Computed values

1. ZnSc2S4 in Fd-3m, on the r2SCAN structure: G₀W₀@r²SCAN calculated band gap 2.07 eV [measured: band gap = 2.07 eV (powder, diffuse reflectance)]
2. rock-salt RbBr in Fm-3m: r²SCAN+rVV10 lattice constant a 6.847 Å [measured: a = 6.889 Å (fcc, 298 K)]
3. thortveitite-type Mn2P2O7: BLYP volume 12.1 Å³/atom [measured: volume = 11.45 Å³/atom (diffraction)]
4. GdScO3 in Pnma: r²SCAN0 lattice constant a 5.730 Å, lattice constant b 7.914 Å, lattice constant c 5.464 Å [measured: a = 5.745, b = 7.931, c = 5.481 Å (orthorhombic perovskite, Pnma setting, powder X-ray diffraction, on the paper's own axes)]
5. scheelite-type BaWO4 in I41/a, #88: r²SCAN0 isotropic shear modulus 27.6 GPa, isotropic Young's modulus 72.6 GPa, isotropic Poisson's ratio 0.315, elastic constant C11 103 GPa, elastic constant C12 59.3 GPa, elastic constant C13 45.0 GPa
6. stannite Cu2CdSnSe4: revPBE volume 26.1 Å³/atom [measured: volume = 24.26 Å³/atom (diffraction)]
7. rock-salt TiC in Fm-3m: r2SCAN formation energy -0.96 eV/atom [measured: formation enthalpy = -44.1 kcal/mol, or -0.956 eV/atom (298 K)]
8. Cu2ZnSnSe4 in I-42m, #121: PBEsol lattice constant a 5.662 Å, lattice constant c 11.318 Å [measured: a = 5.688, c = 11.401 Å (powder XRD)]
9. perovskite KNiF3 in Pm-3m: HSE06 formation energy -2.70 eV/atom
10. CsBi4Te6 in C2/m, #12: r²SCAN+D4 lattice constant a 52.212 Å, lattice constant b 4.408 Å, lattice constant c 14.606 Å, cell angle β 101.02 degrees [measured: a = 51.92, b = 4.402, c = 14.512 Å (single crystal, 293 K, single-crystal X-ray diffraction, on the paper's own axes)]
11. LuNiSi3 in Cmmm, #65: OFR2 volume 15.5 Å³/atom
12. alpha-NiS in P63/mmc: B3LYP (remark: in its own antiferromagnetic order) magnetic moment 0.00 μB/atom
13. MnAl2O4 spinel: BEEF-vdW formation energy -2.63 eV/atom [measured: formation enthalpy = -3.1098 eV/atom (298 K)]
14. C15 GdFe2 in Fd-3m, #227: HSE06+D3 magnetic moment 1.06 μB/atom [measured: saturation moment per atom = 1.309 μB (polycrystal, 5 K, SQUID magnetometry)]
15. GaBr3 in P21/c, #14: HSEsol calculated band gap 4.63 eV
16. herzenbergite (SnS): PBEsol longitudinal speed of sound 3.66 km/s, transverse speed of sound 2.14 km/s, Debye temperature 242 K [measured: longitudinal speed of sound = 3715 m/s, or 3.715 km/s (ultrasonic pulse echo), transverse speed of sound = 1701 m/s, or 1.701 km/s (ultrasonic pulse echo), Debye temperature = 190 K (effective lattice temperature seen by Sn, high-temperature region, 119Sn Mössbauer recoil-free fraction)]